Calculated properties

| Formula | Symmetry | System | Method | Remark | Result | observed |
|---|---|---|---|---|---|---|
| Ti2SiGe | No. 12 | (001)-plane biaxial strain: +2.4% | DFT (r2SCAN) | doubtful | E_strain 9.310 meV/atom | - |
| Se | P3121 | - | PBE+D3 | - | E − E(C2/m) -102.3 meV/atom | - |
| NbTiBa2O6 | No. 123 | - | DFT (PBE) | - | DOS near E_F (about ±0.2 eV) 0.202 states/eV per atom | - |
| SnNCl | No. 156 | uniaxial strain ε = -1% along [1-100] | LDA (VWN) | - | theoretical minimum direct band gap 0.703 eV | - |
| AlYN2 | No. 12 | - | PW91 | doubtful: it includes the strain energy of another functional's geometry | E_form -1.4 eV per atom | - |
| AlB4As5 | No. 42 | - | GFN1-xTB (tight binding) | without LO-TO splitting | highest phonon wavenumber at q = 0 (without LO–TO splitting) 880 cm⁻¹ | - |
| NiIr2TaSi4 | No. 6 | - | PET-OMat-S (machine-learned potential) | - | incompressibility 165 GPa | - |
| GeBi3SbS7 | No. 156 | - | DFT (LDA) | - | theoretical band gap 0.4 eV | - |
| TiZr2HfN4 | No. 25 | (001)-plane biaxial strain: +3% | MACE-MPA-0 (machine-learned potential) | - | E_strain 28.59 meV/atom; average in-plane stress (tensile positive) 12.82 GPa | - |
| Y3Sc2InN6 | P2/m | - | DFT (PBEsol) | - | directionally averaged hole effective mass (harmonic mean) 0.453 m_0; polycrystalline shear modulus in the Voigt-Reuss-Hill approximation 117.9 GPa; polycrystalline Young's modulus (Hill) 290.9 GPa; isotropic Poisson ratio (VRH) 0.234; longitudinal acoustic velocity (polycrystalline average) 7.575 km/s | - |
| KBi2 | Fd-3m | - | LAK | - | E_form -0.3 eV per atom | - |
| InGaSeTe | R3m | -3% biaxial strain in the (0001) plane | B3LYP | doubtful: the step to a band edge, which was taken from another method's bands, may not hold here | theoretical band gap 1.0 eV | - |
| ZrGeO4 (zirconium orthogermanate) | No. 119 | - | DFT (LDA) | - | cell volume per atom 12 Å^3/atom | ZrGeO4 (I41/a): volume = 10.41 Å³/atom (diffraction) |
| Cd2Au3Pd2Si3 | No. 10 | - | PET-OMat-S (machine-learned potential) | - | cell volume per atom 18 Å^3/atom | - |
| ZnSiN2 (zinc silicon nitride) | No. 160 | - | DFT (PBEsol) | - | c13 95.63 GPa; c33 369.6 GPa; c44 77.26 GPa | - |
| TaGe | No. 216 | - | WC | - | DOS near E_F (about ±0.2 eV) 0.811 states/eV per atom; avg. Fermi velocity v_F 3.888 10⁵ m/s | - |